lead tin telluride (Pb4SnTe5) (space group Imm2, No. 44), same cell size and shape as Cd4SnTe5 by EV93 -> computed band gap Eg 0.42 eV; vs experiment: Pb0.8Sn0.2Te (alloy, Fm-3m): band gap 0.21 eV (300 K, p-type, near-surface region, from extrapolation of capacitance curve, electrolyte capacitance-voltage)
Sc3NiGa3Ge2 (space group P-62m) by SG4 -> computed band gap Eg 0.00 eV
Pb2SnS3 (space group Pmmn), +1% biaxial strain in the (001) plane by sX-LDA -> computed band gap Eg 0.91 eV
TaNb2MoC4 (space group P1), Cm order by HSE06 -> computed band gap Eg 0.00 eV
strontium orthostannate (space group P21/c, No. 14), under uniaxial strain of +1.6% in the [010] direction by HSE06 -> computed band gap Eg 4.06 eV; vs experiment: unstrained Sr2SnO4 (Cmce): optical gap 4.6 eV (roughly, at an unstated temperature, by optical absorption)
strontium lead tungsten oxide (SrPbW2O8) (space group I-4, No. 82) by r2SCAN -> computed band gap Eg 3.92 eV
manganese beryllium zinc sulfide (MnBeZn2S4) (space group I-42m, No. 121) by HSE06 -> computed band gap Eg 3.35 eV
intermetallic NbAg3 (space group P4/nmm, No. 129), uniaxial strain ∥ [001]: -1.5%, transverse dimensions constant by HSE06 -> computed band gap Eg 0.00 eV
LiBGeS4 (space group I-4) by DSH -> computed band gap Eg 4.24 eV
Sn3AsO4F3 (space group P1), on the lattice of Ge3AsO4F3 by HSE06 -> computed band gap Eg 4.15 eV
magnesium hafnium nitride (MgHf4N5) (space group I4/m, No. 87), under uniaxial strain of -0.75% in the [001] direction by MS0 -> computed band gap Eg 0.00 eV
intermetallic BaAgGa6 (space group P4/mmm, No. 123) by LDA -> computed band gap Eg 0.00 eV
CdGeRb2Se4 (space group I-4, No. 82), same cell size and shape as K2CdGeSe4 by HSE06 -> computed band gap Eg 2.66 eV
intermetallic TaNb2TiCo8 (space group P3m1, No. 156) by PBEsol+DMFT -> computed band gap Eg 0.00 eV
strontium gallium phosphide (SrGa2P2) (space group P63/mmc, No. 194) by SCAN0 -> computed band gap Eg 1.41 eV
TiCo2Al (space group P4/mmm) by HSE12 -> computed band gap Eg 0.00 eV
CaGe4O9 (space group C2, No. 5) by r2SCAN -> computed band gap Eg 3.89 eV
CFI3 (space group Pnma, No. 62), pressure: 4.5 GPa by r2SCAN+rVV10 -> computed band gap Eg 1.77 eV
beryllium lead sulfide (BePb3S4) (space group I-42m, No. 121), same cell size and shape as BeHg3S4 by vdW-DF2 -> computed band gap Eg 0.00 eV
lithium silver tantalum selenide (LiAg2TaSe4) (space group P-42m, No. 111) by HSE06 -> computed band gap Eg 2.34 eV
niobium boride (Nb3B4) (space group Immm, No. 71), (010)-plane biaxial strain: +2.4%, cell clamped out of plane by MS2 -> computed band gap Eg 0.00 eV; vs experiment: unstrained Nb3B4 (Immm): band gap 0 eV (metallic, no gap)
α-yttrium disilicate, under uniaxial strain of -1% in the [001] direction by HSE06 -> computed band gap Eg 6.53 eV
AsB3Sb2 (space group P3m1, No. 156) by evGW0@PBEsol -> computed band gap Eg 1.27 eV
AlGaMgS3Se (space group P1, No. 1) by r2SCAN0 -> computed band gap Eg 4.82 eV